MnFe3 [Pm-3m, no. 221], under biaxial strain of +1.5% in the (001) plane / MEAM (force field) (remark: without LO-TO splitting) / highest-frequency Γ mode without LO–TO splitting 218 cm-1
vacancy-ordered double perovskite Cs2TeCl6, under biaxial strain of -2% in the (001) plane / GGA-PBEsol (remark: without LO-TO splitting) / highest-frequency Γ mode without LO–TO splitting 280 cm-1; vs expt.: unstrained Cs2TeCl6 (Fm-3m): highest zone-centre phonon = 286 cm⁻¹ (powder, Raman)
beta-NiAl, under 3 GPa / GGA-PBEsol (remark: without LO-TO splitting) / highest-frequency Γ mode without LO–TO splitting 314 cm-1
FeAlO3 [R32], at 6 GPa / PET-OMat-S (machine-learned potential) (remark: without LO-TO splitting) / highest-frequency Γ mode without LO–TO splitting 693 cm-1
TlAlPAs [Pmm2] / PET-OMat-S (machine-learned potential) (remark: without LO-TO splitting) / highest-frequency Γ mode without LO–TO splitting 385 cm-1
ordered CaZr0.5Ti0.5O3 [Pmm2, no. 25] / MACE-MPA-0 (machine-learned potential) (remark: without LO-TO splitting) / highest-frequency Γ mode without LO–TO splitting 731 cm-1
dhcp Al / LDA (remark: without LO-TO splitting) / highest-frequency Γ mode without LO–TO splitting 317 cm-1
ordered IrGe0.25Si0.75 [Pm, no. 6] / MACE-MPA-0 (machine-learned potential) (remark: without LO-TO splitting) / highest-frequency Γ mode without LO–TO splitting 420 cm-1
rock-salt RbCl, under biaxial strain of +1.5% in the (001) plane / GGA-PBEsol (remark: without LO-TO splitting) / highest-frequency Γ mode without LO–TO splitting 120 cm-1; vs expt.: RbCl (Fm-3m): highest zone-centre phonon = 118 cm⁻¹ (film, far-infrared transmission)
Cd5S3SeTe [Imm2] / MACE-MPA-0 (machine-learned potential) (remark: without LO-TO splitting) / highest-frequency Γ mode without LO–TO splitting 253 cm-1
ZrSiTe [P4/nmm] / r2SCAN+rVV10 (remark: doubtful: it relaxed to a cell whose proportions differ from the given one's by over 8%; without LO-TO splitting) / highest-frequency Γ mode without LO–TO splitting 338 cm-1
hcp Ru [P63/mmc] / GGA-PBE (remark: without LO-TO splitting) / highest-frequency Γ mode without LO–TO splitting 253 cm-1
ScTlS2 [P63/mmc, no. 194], under biaxial strain of +1.2% in the (10-10) plane / GGA-PBE (remark: without LO-TO splitting) / highest-frequency Γ mode without LO–TO splitting 346 cm-1
rhombohedral Bi [R-3m, no. 166], under biaxial strain of -1.5% in the (0001) plane / GGA-PBEsol (remark: without LO-TO splitting) / highest-frequency Γ mode without LO–TO splitting 99 cm-1; vs expt.: unstrained Bi (rhombohedral, R-3m): highest zone-centre phonon = 90 cm⁻¹ (single crystal, 300 K, Raman scattering)
FePI [Pmn21, no. 31], uniaxially strained by +2% along [010], zero transverse strain / GGA-PBEsol (remark: without LO-TO splitting) / highest-frequency Γ mode without LO–TO splitting 393 cm-1
rock-salt ZrN [Fm-3m], +1.2% biaxial strain in the (001) plane / PET-MAD-S 1.6 (machine-learned potential) (remark: without LO-TO splitting) / highest-frequency Γ mode without LO–TO splitting 483 cm-1
ordered MgSn0.5Si0.5N2 [I-4, no. 82], -0.75% strain applied along the [100] axis / PET-OMat-S+D3(BJ) (machine-learned potential) (remark: without LO-TO splitting) / highest-frequency Γ mode without LO–TO splitting 770 cm-1
Si2GeSn [P-4m2] / LAK (remark: without LO-TO splitting) / highest-frequency Γ mode without LO–TO splitting 383 cm-1
ordered Mg0.5Zn0.5O [R-3m, no. 166], under biaxial strain of -1% in the (0001) plane / GGA-PBE (remark: without LO-TO splitting) / highest-frequency Γ mode without LO–TO splitting 539 cm-1
Fe6CoPd [Amm2] / PET-OMat-S (machine-learned potential) (remark: without LO-TO splitting) / highest-frequency Γ mode without LO–TO splitting 295 cm-1
ordered Sn0.25Si1.25Ge0.5C [P3m1, no. 156] / GFN1-xTB (tight binding) (remark: without LO-TO splitting) / highest-frequency Γ mode without LO–TO splitting 826 cm-1
RuCo2NiSi8 [Pmmm, no. 47] / PET-OMat-S (machine-learned potential) (remark: without LO-TO splitting) / highest-frequency Γ mode without LO–TO splitting 370 cm-1
4H-Au [P63/mmc, no. 194] / MACE-MPA-0 (machine-learned potential) (remark: without LO-TO splitting) / highest-frequency Γ mode without LO–TO splitting 131 cm-1
Zr2P2S [P63/mmc, no. 194] / PET-MAD-S 1.6 (machine-learned potential) (remark: doubtful: it relaxed to a cell whose proportions differ from the given one's by over 8%; without LO-TO splitting) / highest-frequency Γ mode without LO–TO splitting 372 cm-1